Simulation summary

| crystal | symmetry | method | result | experiment |
|---|---|---|---|---|
| δ-YH2 | Fm-3m | PBEsol, at 300 K with vibrations | V(300 K) from PBEsol including phonons 11.74 Å^3/atom | volume 11.71 Å³/atom (diffraction) |
| Li3V2OF7 | Cm | r2SCAN+U | density 3.15 g cm⁻³; E$_{compound}$ − E$_{competing}$ phases 63 meV atom⁻¹ | - |